Simulation summary

Al5BN6 (space group P3m1) by PBE → orientationally averaged effective hole mass (harmonic average) 0.826 mₑ
VTaN2 (space group Imm2) by PBE → ΘD (elastic) 711.6 K
Hf4Zn3SnO12 (space group Im-3), ε_[110] = +2.4%, uniaxial by PBEsol → strain energy per atom 4.140 meV per atom, uniaxial stress (+ tensile, − compressive) 4.918 GPa
Pd6FeCr (space group I4mm) by SevenNet-0 (machine-learned potential) (remark: without LO-TO splitting) → ω_max(Γ) 184 cm-1
AlB7N8 (space group Cmm2) by GFN1-xTB (tight binding) (remark: doubtful: it relaxed to a cell whose proportions differ from the given one's by over 8%) → theoretical band gap Eg 2.27 eV
TiZrSi2 (space group Pmn21), ε_biax = +2% in the (010) plane by PET-OMat-S (machine-learned potential) → cell volume per atom 16.8 A^3/atom
Ta2LiRbO6 (space group Pmm2), at the lattice parameters of KLiTa2O6 by LDA → theoretical lowest direct bandgap 2.226 eV
Nowotny–Juza ZnLiP, ε_biax = -1% in the (001) plane by PBE → cell volume per atom 15.5 A^3/atom; vs lab value: unstrained ZnLiP (F-43m): volume 16.08 Å³/atom (diffraction)
Ag4AsF (space group R-3m) by PBEsol → ΔHf -0.19 eV per atom
SnRuBa2O6 (space group P4/mmm), ε_biax = +1% in the (001) plane by PBEsol → density of states N(E) averaged over approximately EF ± 0.2 eV 0.375 states/eV per atom, strain energy per atom 2.238 meV per atom, mean in-plane normal stress in the tension-positive convention 2.559 GPa
TiSnO2S (space group Pmm2) by LDA (remark: doubtful) → c 4.046 Å
Sn2CaPbO6 (space group I-42m) by WC (remark: doubtful: it includes the strain energy of another functional's geometry) → ΔHf -1.93 eV per atom
YSbSe3 (space group Immm) by PBE → crystallographic density Dx 5.400 g/cc, mean NN distance 2.826 Å, unit-cell edge length a 4.147 Å, b-axis lattice constant 5.801 Å, c 22.89 Å, average nearest-neighbor distance at the 6-coordinate Y site 2.911 Å
Co4MgS6 (space group R-3) by PET-OMat-S (machine-learned potential) → ΔHf -0.46 eV per atom
TiSiN2O (space group Cc) by revPBE (remark: doubtful) → orientationally averaged effective hole mass (harmonic average) 2.388 mₑ
ZrHf3N4 (space group Pm-3m) by PET-OMat-S (machine-learned potential) → G_Hill 133.8 GPa, E_Hill 340.9 GPa, elastic stiffness constant C11 513.3 GPa, elastic stiffness constant C12 120.9 GPa, elastic stiffness constant C44 103.1 GPa, νH 0.274
AlGaRb6O6 (space group Cm), ε_biax = -3.6% in the (001) plane by PBE → electron effective mass m* 0.38 mₑ
Mg4SnSiO8 (space group P3m1), on the lattice of Mg4GeSiO8 by r2SCAN → orientationally averaged effective hole mass (harmonic average) 4.170 mₑ
Si3Sb4 (space group Fd-3m) by SevenNet-0 (machine-learned potential) → cell volume per atom 26.4 A^3/atom
Ga2Sr (space group P6/mmm) by r2SCAN → ΔHf -0.61 eV per atom
cubic HfO2 (space group Fm-3m) by PBE → cell volume per atom 10.8 A^3/atom; vs lab value: volume 11.15 Å³/atom (diffraction)
SnZn (space group Pbca) by PBE → density of states N(E) averaged over approximately EF ± 0.4 eV 0.326 states/eV per atom
4H-SiC, ε_biax = +1.5% in the (0001) plane by LDA → lowest Γ-point phonon frequency excluding acoustic modes (imaginary reported as negative) 191.2 cm-1, average high-frequency dielectric constant 7.139; vs lab value: unstrained SiC (4-layer polytype, P63mc): electronic permittivity 6.56 (in the basal plane, long-wavelength limit of Cauchy fit to measured indices)
Cd2SSe (space group Cm) by PBE → unit-cell edge length a 15.80 Å, b-axis lattice constant 4.280 Å, c 10.19 Å, crystallographic density Dx 5.036 g/cc, mean NN distance 2.594 Å, β angle of the conventional unit cell 105.3 °
NbAlSr2O6 (space group P4/mmm) by PBEsol → theoretical band gap Eg 0.54 eV
rock-salt HfC (space group Fm-3m) by MACE-MPA-0 (machine-learned potential) → ΔHf -1.03 eV per atom; vs lab value: formation enthalpy -208 kJ/mol (NaCl-type)
NbAlPb2O6 (space group P4/mmm), [110] axis strained by +3%, remaining dimensions unchanged by WC → theoretical band gap Eg 0.93 eV
L10 AuNi, non-spin-polarized by r2SCAN+rVV10 (remark: doubtful) → density of states N(E) averaged over approximately EF ± 0.4 eV 1.077 states/eV per atom
In2Ga2As3Sb (space group P3m1) by GFN1-xTB (tight binding) → cell volume per atom 26.6 A^3/atom
WSeTe (space group R3m) by PBE+D3(BJ) → cell volume per atom 22.0 A^3/atom
NbO2, sheet by PBE+U → density of states N(E) averaged over approximately EF ± 0.2 eV 0.771 states/eV per atom
Al3Ga3P4As2 (space group Pmm2), [010] axis strained by +2%, remaining dimensions unchanged by HSE06@PBE → theoretical band gap Eg 1.93 eV